DFT results

Q: What does PET-MAD-S 1.6 (machine-learned potential) give for Ru$_{2}$TaSb (No. 123)?
A: The mean atomic volume is 16.1 A^3/atom.

Q: What does r2SCAN+rVV10 give for ordered Ga$_{0.75}$Al$_{0.25}$P$_{0.5}$Sb$_{0.5}$ (No. 160) (-1.2% uniaxial strain along [11-20])?
A: The mean atomic volume is 24.2 A^3/atom.

Q: What does DFT-PBEsol give for InNaCs$_{2}$H$_{6}$ (No. 225) (at 3 GPa)?
A: The mean atomic volume is 15.1 A^3/atom.

Q: What does rev-vdW-DF2 give for Na2TaBiO6 (R3) (-0.8% biaxial strain in the (0001) plane)?
A: The mean atomic volume is 12.6 A^3/atom.

Task: estimate the DFT-HSE06 result for CrNbN (No. 129) (-1% uniaxial strain along [001]).
Answer: mean atomic volume 10.8 A^3/atom
When unstrained CrNbN (P4/nmm) is measured, the volume is 11.36 Å³/atom (diffraction).

Q: What does rev-vdW-DF2 give for SnSi7 (I-42m) (-3% biaxial strain in the (001) plane)?
A: The mean atomic volume is 21.1 A^3/atom.

Q: What does DFT-PBEsol give for ZnCd$_{5}$O$_{6}$ (No. 115)?
A: The mean atomic volume is 18.8 A^3/atom.

Q: What does MACE-MPA-0 (machine-learned potential) give for Ti$_{3}$SbGa$_{2}$N$_{2}$ (No. 156)?
A: The mean atomic volume is 15.3 A^3/atom.